Computed values

compound  symmetry  case  method  volume per atom [Å3/atom]  expt.
Ni3Fe  I4/mmm  -0.75% uniaxial strain along [110]  MACE-MPA-0 (machine-learned potential)  11.1  unstrained Ni3Fe (Pm-3m): volume = 11.14 Å³/atom (diffraction)
CdCl2  P-3m1, no. 164  -  PBE+D3(BJ)  24.9  CdCl2 (R-3m): volume = 24.94 Å³/atom (diffraction)
Al2SbAs  P-4m2, no. 115  -  r2SCAN  26.1  -
Ba2ZrHfO6  P4/mmm, no. 123  -  SevenNet-0 (machine-learned potential)  15.1  -
Fe7Co  Im-3m, no. 229  -  r2SCAN  11.6  -
AgSbS2  R3m  -  PBE  24.1  AgSbS2 (C2/c): volume = 23.17 Å³/atom (diffraction)
W3VS7Se  P3m1, no. 156  ε_biax = -2% in the (0001) plane  PBE+D3(BJ)  16.8  -
Zr3TiO8  Amm2, no. 38  -  PBEsol  10.8  -